Simulation summary

Q: What does PET-OMat-S (machine-learned potential) give for TiO2 (P3121)?
A: The mean atomic volume is 20.2 Å3/atom.
Experiment gives TiO2 (P42/mnm) a volume of 10.41 Å³/atom (diffraction).

Task: estimate the DFT-r2SCAN result for zinc-blende AlAs (F-43m) (-0.8% biaxial strain in the (110) plane).
Answer: mass density 3.743 g/cc, nearest-neighbor distance averaged over all atoms 2.445 angstrom, d$_{min}$(Al–first shell) 2.445 angstrom, d$_{max}$ from Al to its first coordination shell 2.453 angstrom and lattice strain Δd/d$_{0}$ of the (110) planes 0.481 %
When unstrained AlAs (F-43m) is measured, the density is 3.73 g/cm³ (300 K).